DFT results

Calculations on Ru2GeGa (P4/mmm, no. 123) with HSE06 yield an energy of formation of -0.5 eV/atom.
Calculations on Mg2CoCu3 (R-3m, no. 166) with HISS yield a bulk modulus of 102 GPa.
Calculations on ZrAuGe2 (P4/nmm, no. 129) (keeping the ZrCuGe2 lattice) with PBEsol yield a lowest optical phonon at the zone centre (negative if imaginary) of 40.32 cm⁻¹.
With HSE06, we obtain for orthorhombic lanthanum indium oxide (Pnma, no. 62) a calculated band gap of 4.3 eV.
Calculations on Bi2S2Se (Immm, no. 71) with LDA yield an energy of formation of -0.4 eV/atom.
With HSE06, we obtain for SnN3Cl (P21/m) a calculated band gap of 3.0 eV.
Calculations on Mn2B2Si (Cmmm, no. 65) with LDA yield a lowest optical phonon at the zone centre (negative if imaginary) of 189.8 cm⁻¹.
With WC, we obtain for CsF3 (R-3m) a volume of 19 Å³/atom.
Calculations on wurtzite boron monophosphide ((0001) in-plane biaxial strain of -3%) with r2SCAN yield a calculated smallest direct gap of 2.802 eV. When BP (F-43m) is measured, the smallest direct gap is 4.25 eV (film, photo- and electroreflectance).
With HISS, we obtain for LaTi2Ir3 (P4/mmm, no. 123) (remark: without LO-TO splitting) a top optical phonon of 377 cm-1.
Calculations on PtCu3Ag2 (P-3m1, no. 164) with EAM (force field) yield a volume of 14 Å³/atom.
With PET-OMAD-S (machine-learned potential), we obtain for tungsten digermanide (I4/mmm, no. 139) (+0.75% [100] uniaxial strain) (remark: without LO-TO splitting) a top optical phonon of 259 cm-1.
Calculations on TaRhCoCu (F-43m) with PBEsol yield an elastic constant C44 of 123.8 GPa and a Poisson's ratio (Hill average) of 0.408.
Calculations on BaNiZnAs2 (I-4m2, no. 119) with r2SCAN yield a density of states within about 0.2 eV of the Fermi level of 0.596 states/eV per atom, a Drude plasma energy (mean over directions) of 3.771 eV, a Drude plasma energy (in the basal plane) of 4.125 eV, a Drude plasma energy (along c) of 2.938 eV, a resistivity times mean free path, ρλ (mean over directions) of 15.21 10⁻¹⁶ Ω m² and a resistivity times mean free path, ρλ (in the basal plane) of 12.55 10⁻¹⁶ Ω m².
Calculations on Al4BAs3Sb2 (R3m, no. 160) (at a pressure of 2 GPa) with r2SCAN yield a lowest optical phonon at the zone centre (negative if imaginary) of 41.43 cm⁻¹.
With SevenNet-0 (machine-learned potential), we obtain for Mn3FeAl4 (P4/mmm, no. 123) ((110) in-plane biaxial strain of -1.5%) an energy relative to the unstrained cell of 5.328 meV/atom and a mean in-plane stress, positive in tension of -4.749 GPa.
Calculations on Mg4Rh3Ir (R-3m, no. 166) with r2SCAN yield a resistivity from phonons at 300 K (in the basal plane) of 5.064 μΩ cm, a resistivity from phonons at 300 K (along c) of 5.328 μΩ cm, an electron-phonon coupling constant λ of 0.207 and an electrons' mean free path at 300 K of 16.22 nm.
With PBEsol, we obtain for Fe2CoNi5 (P2/m, no. 10) a volume of 11 Å³/atom.
Calculations on Be2Zn5S5Te2 (R3m, no. 160) with r2SCAN yield a hole mass (harmonic mean over directions) of 0.326 m_e.
Calculations on Mg2Cd2SSe2Te (Amm2) with r2SCAN yield a hole mass (harmonic mean over directions) of 0.415 m_e, a shear modulus (Hill average) of 16.10 GPa, a Young's modulus (Hill average) of 43.45 GPa, a Poisson's ratio (Hill average) of 0.349 and a longitudinal speed of sound in a polycrystal of 4.002 km/s.
With PBEsol, we obtain for HgInAlTe4 (I-4, no. 82) (remark: without LO-TO splitting) a top optical phonon of 310 cm-1.
Calculations on CsOsF6 (R-3m) (+3.6% shear strain between [1-100] and [11-20]) with HSE12s (remark: without LO-TO splitting) yield a top optical phonon of 714 cm-1.
With SCAN, we obtain for Cs2TeBr4I2 (I4/mmm, no. 139) a volume of 40 Å³/atom.
Calculations on YAu2 (I4/mmm, no. 139) with HSE06 yield a density of states within about 0.2 eV of the Fermi level of 0.302 states/eV per atom and a mean Fermi velocity of 7.413 10⁵ m/s.
With WC, we obtain for Cu5AuIn2 (I4/mmm, no. 139) (remark: doubtful: it includes the strain energy of another functional's geometry) an energy of formation of 0.0 eV/atom.
With HSE06, we obtain for dilead silicate (I4/mmm, no. 139) an energy of formation of -1.6 eV/atom. As measured, Pb2SiO4 (phase not stated) has a formation enthalpy of -1363.1 kJ/mol (298 K).
With PBEsol, we obtain for Co4N (Pm-3m) (+1.5% biaxial strain in the (111) plane) a density of states within about 0.2 eV of the Fermi level of 1.331 states/eV per atom, a spin polarisation near the Fermi level of -79.24 %, a largest spin moment on one atom of 1.936 μB, an energy relative to the unstrained cell of 4.943 meV/atom and a mean in-plane stress, positive in tension of 5.224 GPa. Measurements on Co4N (Pm-3m) find an ordered moment of 1.43 μB (film, for Co, 300 K, XMCD).
With PBEsol, we obtain for BaPdSn2 (R-3m, no. 166) a phonon-limited resistivity at 300 K of 22 μΩ cm.
Calculations on TiPtPd (P4/nmm, no. 129) with HSE06 yield a volume of 15 Å³/atom.
Calculations on Ti5Ru (P4/mmm, no. 123) with AM05 yield a density of states within about 0.2 eV of the Fermi level of 1.371 states/eV per atom.
With PET-OMAD-S (machine-learned potential), we obtain for MgCdTe2 (R3m) a volume of 34 Å³/atom.
With LC-ωPBE, we obtain for NaLi2MoF6 (R-3, no. 148) an elastic constant C44 of 22.84 GPa, a largest spin moment on one atom of 2.031 μB, a Poisson's ratio (Hill average) of 0.298, a longitudinal speed of sound in a polycrystal of 5.081 km/s, a transverse speed of sound in a polycrystal of 2.724 km/s and an elastic Debye temperature of 392.7 K.